First-principles data

Crystal & Space group & System & Theory & Remark & Result & expt. \\
\hline
LiO$_2$ & Pbca & - & r2SCAN & - & cell volume per atom 9.6 Å³/atom & LiO2 (Fm-3m): volume 8.59 Å³/atom (diffraction) \\
Mn$_3$RuGaSb$_5$ & P3m1 & - & r²SCAN+rVV10 & - & volumetric mass density 7.25 g/cm3; E$_{hull}$ (compound itself excluded from the hull) 182 meV atom⁻¹; E$_{coh}$ 3.49 eV atom⁻¹; total DOS at the Fermi energy 0.44 per eV per atom & - \\
BaSr$_5$As$_3$ & Cmmm & - & r2SCAN & - & maximum on-site magnetic moment 0.09 Bohr magnetons; saturation magnetization 0.00 T; abs(P(E$_F$)) 0.00 % & - \\
Mn$_2$SnSiO$_6$ & Pm & - & r²SCAN+U+rVV10 & - & maximum on-site magnetic moment 4.26 Bohr magnetons; saturation magnetization 0.00 T; E(lowest non-FM order) − E(FM) -23 meV per magnetic atom & - \\
ScTiCoPd$_5$ & P4/mmm & double counting: fixed, bands: r2scan, kelvin: 600 & r²SCAN+DMFT at 600 K with a fixed double counting & - & magnetic-ion character at the poorer band edge in DMFT, set to 0 if gapless or if a wide band determines the gap 0.00 % & - \\
LiNbO3-type LiOsO$_3$ & - & - & r2SCAN & - & maximum on-site magnetic moment 1.03 Bohr magnetons; saturation magnetization 0.00 T; E(lowest non-FM order) − E(FM) -229 meV per magnetic atom & - \\
Au$_2$Sn$_2$O$_3$ & P2$_1$/c & - & r²SCAN+rVV10 & - & net spin moment 0.00 μB per atom & - \\
La$_2$Th$_2$Pu & R$\bar{3}$m & - & r²SCAN+rVV10 & - & maximum on-site magnetic moment 5.87 Bohr magnetons; saturation magnetization 0.48 T; abs(P(E$_F$)) 27 %; E(lowest non-FM order) − E(FM) 47.1 meV per magnetic atom & - \\
Rh$_4$TcO$_8$ & R$\bar{3}$m & u: 2.0, j: 0.58, double counting: following, bands: r2scan, kelvin: 600 & r²SCAN+DMFT at 600 K with U = 2 eV and J = 0.58 eV, paramagnetic & - & largest persistent on-site moment along one axis in the paramagnetic DMFT solution 2.51 Bohr magnetons; highest DMFT-calculated instantaneous local moment along the quantization axis 2.76 Bohr magnetons & - \\
Ba2Tc2O3(PO4)2 & R-3m & - & HSE06 & - & E$_{form}$ -2.31 eV atom⁻¹ & - \\
SrCeEuYBi2Au2O12 & P1 & - & r2SCAN & - & cell volume per atom 14.7 Å³/atom & - \\
Ti$_8$C$_3$N$_4$(010) slab & C2/m & - & r2SCAN & - & surface energy γ 1.71 J/m² & - \\
ScMo$_2$N$_3$ & P6$_3$/mmc & - & r2SCAN & - & computed E$_g$ 0.00 eV & - \\
Lu$_3$O$_4$ & P$\bar{1}$ & - & r2SCAN & - & computed E$_g$ 0.00 eV & - \\
LuCoTl2 & Pmma & - & r2SCAN & - & cell volume per atom 22.3 Å³/atom & - \\
TiRu$_2$O$_7$ & C222$_1$ & - & r²SCAN+rVV10 & - & maximum on-site magnetic moment 1.08 Bohr magnetons; saturation magnetization 0.00 T & - \\
Sr5GeP2 & Pnma & - & HSE06 & - & computed smallest direct band-gap energy E$_g$,dir 0.75 eV; volumetric mass density 3.61 g/cm3 & - \\
Cu3GeSi2O9 & P-1 & - & r²SCAN+U & - & computed E$_g$ 2.58 eV & - \\
RbNiO2 & I-42d & (332) surface & r2SCAN & may be polar & surface energy γ 0.67 J/m² & - \\
BaV6O16 & P-1 & - & r²SCAN+U & - & bulk modulus B$_0$ 41 GPa & - \\
GdBrCl & P63mc & - & r²SCAN+rVV10 & - & volumetric mass density 5.41 g/cm3; E$_{hull}$ (compound itself excluded from the hull) 4 meV atom⁻¹; E$_{coh}$ 4.56 eV atom⁻¹ & - \\
TiRu$_2$O$_6$ & P4$_2$/mnm & - & r²SCAN+U & - & maximum on-site magnetic moment 1.14 Bohr magnetons; saturation magnetization 0.00 T; E(lowest non-FM order) − E(FM) -127 meV per magnetic atom & - \\
MgRu$_3$Sb$_3$ & P1 & - & r²SCAN+rVV10 & - & cell volume per atom 18.0 Å³/atom & - \\
Na$_2$ZnSn & Cmcm & - & r2SCAN & - & modulus of rigidity 16 GPa; modulus of elasticity in tension 38 GPa & - \\
BaBi$_2$O$_6$(0001) slab & P$\bar{3}$1m & - & r2SCAN & - & VBM depth below vacuum 5.19 eV & - \\
V$_7$O$_{12}$ & R3c & - & r²SCAN+U & - & maximum on-site magnetic moment 1.49 Bohr magnetons; saturation magnetization 0.64 T; E(lowest non-FM order) − E(FM) 6 meV per magnetic atom & - \\
Ti$_4$NbN$_4$ & I4/m & - & r2SCAN & - & cell volume per atom 10.7 Å³/atom & - \\
InWN$_3$ & R$\bar{3}$m & - & r2SCAN & - & cell volume per atom 18.3 Å³/atom & - \\
NiPd6Sn & P4/mmm & - & PBEsol & - & volumetric mass density 11.55 g/cm3; E$_{hull}$ (compound itself excluded from the hull) 59 meV atom⁻¹; total DOS at the Fermi energy 1.16 per eV per atom & - \\
KNiCoSe$_2$ & C222 & - & r2SCAN & - & bulk modulus B$_0$ 40 GPa & - \\
Hf$_2$MnCo(110) slab & P4/mmm & - & r2SCAN & - & electron work function 4.05 eV & - \\
HfTiSe$_3$ & P$\bar{3}$1c & - & r²SCAN+rVV10 & - & maximum on-site magnetic moment 1.00 Bohr magnetons; saturation magnetization 0.00 T; abs(P(E$_F$)) 0.00 %; E(lowest non-FM order) − E(FM) -24 meV per magnetic atom & - \\